Calculated properties

At the r2SCAN meta-GGA level, the (310) surface of A15 Ta$_3$Sb shows a work function φ of 4.0 eV.

At the r2SCAN meta-GGA level, La$_3$BiSe$_2$ (space group No. 164) shows a formation energy from the elements of -1.9 eV atom⁻¹.

At the r2SCAN meta-GGA level, Sc2AsSe (space group I41/amd) shows an energy width ΔE of the transparent range above the lowest plasmon resonance of 0.00 eV, a spectral bandwidth of optical hyperbolicity of 0.00 eV, a C*$_{ab}$ of 5, a lightness L* of 60, an a* value of -1 and a b* value of -5.

According to r2SCAN meta-GGA, CaPd$_2$Au$_3$ (space group No. 65) has a net spin moment of 0.0 μB per atom.

According to r2SCAN meta-GGA, NaMgAu (space group No. 62) has an incompressibility of 40 GPa.

At the r2SCAN meta-GGA level, WMoB (space group No. 69) shows a net spin moment of 0.0 μB per atom.

At the r2SCANh level, ZnGaPS (space group No. 160) shows a V/N of 20 Å³/atom.

According to r2SCAN+rVV10, Ba$_4$Se$_3$Br (space group No. 139) has a net spin moment of 0.0 μB per atom.

At the r2SCAN meta-GGA level, NiRh$_2$Te$_2$ (space group No. 72) shows a calculated E$_{gap}$ of 0.0 eV.

According to r2SCAN meta-GGA, the (101) surface of Ca$_4$Hf$_4$O$_{11}$ (space group No. 6) (remark: may be polar) has a surface formation energy of 1.4 J/m².

According to r2SCAN meta-GGA, Sm$_4$Ag$_3$Zn (space group No. 123) has an incompressibility of 65 GPa.

According to HSE06 hybrid DFT, K$_3$MnO$_3$ (space group No. 14) has a calculated direct band gap of 3.15 eV.

According to r2SCAN meta-GGA, the (001) surface of Mg$_7$Pd$_2$Ga$_2$ (space group No. 12) has a surface formation energy of 0.8 J/m².

At the r2SCAN+U level, LaNiB$_3$O$_7$ (space group No. 67) shows a largest atom-resolved magnetic moment of 1.68 μ_B, a μ_0M_s of 0.00 T and a min(E$_{non}$-FM) − E$_{FM}$ of -5 meV per magnetic atom.

At the HSE06 hybrid DFT level, scheelite-type silver pertechnetate shows a calculated direct band gap of 2.93 eV.

According to r2SCAN meta-GGA, Mg$_3$MoO$_6$ (space group No. 146) has a V/N of 10 Å³/atom.

According to r2SCAN+DMFT at 600 K with no U on the anions and a fixed double counting, Mn$_7$PdN$_2$ (space group No. 123) has a daylight transmittance of a 10 nm film of the metal from dynamical mean-field theory of 29 %, a paramagnetic gap from the DMFT optics calculation of 0.0 eV, a DMFT optical spectral weight below 0.5 eV relative to band theory of 41 %, an absorption coefficient at a wavelength of 5000 nm from dynamical mean-field theory of 21.6 per μm, a reflectivity at 5000 nm (DMFT) of 79 % and a flat-surface solar absorptivity calculated by DMFT of 43.3 %.

At the perturbation theory (r2SCAN) level, LaPN2 (space group C2/c) shows an optical dielectric constant (AMSET input) of 5.9.

At the r2SCAN meta-GGA level, ScAlCO (space group No. 186) shows a lattice thermal conductivity along the a axis at 300 K from the Boltzmann transport equation with r2SCAN of 27.74 W m⁻¹ K⁻¹, a r2SCAN lattice thermal conductivity κ$_L$ in the b direction at 300 K from the phonon Boltzmann equation of 27.74 W m⁻¹ K⁻¹, a r2SCAN BTE lattice thermal conductivity along c at 300 K of 23.81 W m⁻¹ K⁻¹, a phonon mean free path at 50% cumulative lattice thermal conductivity at 300 K (BTE, r2SCAN) of 55.5 nm, an isotropic average of the lattice thermal conductivity tensor at 300 K without isotopic disorder (phonon Boltzmann equation, r2SCAN meta-GGA) of 26.45 W m⁻¹ K⁻¹ and a fractional four-phonon contribution to the inverse lifetime of heat-carrying phonons at 300 K from Boltzmann transport theory at the r2SCAN level of 3.0 %.

According to r2SCAN+rVV10, the (211) surface of In$_4$As$_3$S (space group No. 121) has a surface formation energy of 0.5 J/m².

At the r2SCAN+rVV10 level, the (14$\bar{5}$0) surface of InPF$_6$ (space group No. 148) shows a surface formation energy of 0.2 J/m².

Experiment gives LiGaO2 (Pna21) a volume of 10.75 Å³/atom (diffraction). According to r2SCAN meta-GGA, β-lithium gallate has a V/N of 11 Å³/atom.

According to r2SCAN meta-GGA, CuSbAs$_2$ (space group No. 31) has a shear modulus μ of 32 GPa and an E-modulus of 83 GPa.

When Ga2Te3 (F-43m) is measured, the band gap is 1.1 eV (298 K). At the DD-r2SCANH with spin-orbit coupling level, gallium(III) telluride (space group No. 9) shows a calculated E$_{gap}$ of 1.3 eV.

According to r2SCAN meta-GGA, Mo$_3$Os$_2$C (space group No. 213) has a net spin moment of 0.0 μB per atom.

According to r2SCAN meta-GGA, ThOs$_2$Al$_2$B (space group No. 123) has a ρ of 11.36 g cm⁻³, an energy relative to competing phases of 17 meV per atom, an atomization energy per atom of 6.51 eV atom⁻¹ and a DOS at the Fermi level of 0.52 per eV per atom.

According to r2SCAN+rVV10, NaCuSe$_2$ (space group No. 14) has a ρ of 4.85 g cm⁻³, an energy relative to competing phases of 40 meV per atom and an atomization energy per atom of 3.23 eV atom⁻¹.

At the r2SCAN meta-GGA level, PaSc$_3$Pd$_{12}$ (space group No. 229) shows a net spin moment of 0.0 μB per atom.

According to r2SCAN meta-GGA, Cu2MgSnSe4 (space group I-42m) (temperature: 300) has a r2SCAN BTE lattice thermal conductivity along c at 300 K of 4.42 W m⁻¹ K⁻¹.

According to r2SCAN meta-GGA, zinc-blende ZnSe (space group F-43m) has a κ$_L$ along the highest-κ direction at 300 K (r2SCAN, BTE) of 19.69 W m⁻¹ K⁻¹.

According to r2SCAN meta-GGA, the (20$\bar{1}$) surface of AsIO$_5$ (space group No. 15) has an ionization potential of 7.5 eV.

According to r2SCAN meta-GGA, AlTa$_3$N$_4$ (space group No. 221) has an average interband ε$_2$ from 800 to 2500 nm of 36.3, a mean absorption cross section per unit volume of a small sphere in water at wavelengths from 700 to 1350 nm of 0.79 μm² per μm³ and a mean absorption cross section per unit volume of a small sphere in water at wavelengths from 400 to 700 nm of 16.6 μm² per μm³.